Simulation summary

crystal	space group	method	bulk modulus [GPa]	experiment
Nb3CN2	Amm2	PET-OMAD-S (machine-learned potential)	271	-
AlCdCuMn	P4mm	MACE-MPA-0 (machine-learned potential)	99	-
InAlO3	C2/m	SevenNet-l3i5 (machine-learned potential)	139	-
lithium niobate-type TiMgO3	-	MACE-MPA-0 (machine-learned potential)	155	TiMgO3 (R-3): bulk modulus = 161 GPa (single crystal, high-pressure single-crystal X-ray diffraction)